First-principles data

Within DFT (PBEsol), As substituting for Cr in CrIr3 (Pm-3m) (1 in 8) is found to have a lattice constant a of 3.786 Å, a mean distance from the doped site to its 12 nearest neighbours of 2.729 Å and a change in volume per atom of 0.705 %.
Within r2SCAN+D3(BJ), Bi substituting for Pt in 1T-PtSe2 (P-3m1) (1 in 9) is found to have a lattice constant a of 3.739 Å, a lattice constant c of 5.549 Å, a mean distance from the doped site to its 6 nearest neighbours of 2.777 Å and a change in volume per atom of 6.546 %.
Within DFT (PBEsol), LiAs (P21/c) is found to have a lattice constant a of 5.752 Å, a lattice constant b of 5.245 Å and a lattice constant c of 10.58 Å. Experiment gives it a = 5.79, b = 5.24, c = 10.7 Å (on the paper's own axes).
Within r2SCAN meta-GGA, Ga substituting for Sb in Sc4CuC2Sb (P-6m2) (1 in 4) is found to have a lattice constant a of 3.383 Å, a lattice constant c of 13.57 Å, a mean distance from the doped site to its 12 nearest neighbours of 3.220 Å and a change in volume per atom of -0.467 %.
Pb substituting for Al in Al2O3 (Pbcn) (1 in 16) was studied in r2SCAN meta-GGA, where its lattice constant a equals 7.123 Å, its lattice constant b equals 4.872 Å, its lattice constant c equals 5.027 Å, its mean distance from the doped site to its 6 nearest neighbours equals 2.242 Å and its change in volume per atom equals 4.871 %.
Within r2SCAN meta-GGA, Y2RuF2 (I4/mmm) is found to have a lattice constant a of 3.526 Å, a lattice constant c of 13.07 Å, a density of 6.476 g/cm³, a mean distance to the nearest neighbour of 2.505 Å and a shortest distance between two atoms of 2.382 Å.
Within r2SCAN meta-GGA, intermetallic V3Ru (Cmcm, orthorhombic) is found to have a lattice constant a of 5.965 Å, a lattice constant b of 8.386 Å, a lattice constant c of 4.207 Å, a density of 8.013 g/cm³, a mean distance to the nearest neighbour of 2.540 Å and a shortest distance between two atoms of 2.536 Å.
Ga8TeSe7 (P1, triclinic) was studied in r2SCAN+D3(BJ), where its lattice constant a equals 3.800 Å, its lattice constant b equals 6.572 Å and its lattice constant c equals 16.68 Å.
Within HSE06 hybrid DFT, the point defect Ge_Sn in strontium orthostannate (Cmce, orthorhombic) (1 in 4) is found to have a lattice constant a of 5.649 Å, a lattice constant b of 12.46 Å, a lattice constant c of 5.697 Å, a mean distance from the doped site to its 6 nearest neighbours of 1.922 Å and a change in volume per atom of -3.240 %.
Within r2SCAN+D3(BJ), the point defect Fe_Nb in WNbS4 (tungsten niobium sulfide) (P-6m2, hexagonal) (1 in 4) is found to have a lattice constant a of 3.208 Å, a lattice constant c of 12.22 Å, a mean distance from the doped site to its 6 nearest neighbours of 2.321 Å and a change in volume per atom of -2.571 %.
ScVO4 (P2/c) was studied in HSE06 hybrid DFT, where its lattice constant a equals 4.735 Å, its lattice constant b equals 5.281 Å and its lattice constant c equals 4.929 Å.
Within r2SCAN meta-GGA, NiGe (P213) is found to have a lattice constant a of 4.670 Å, a density of 8.563 g/cm³, a mean distance to the nearest neighbour of 2.425 Å and a mean distance from Ge to its 7 nearest neighbours of 2.504 Å.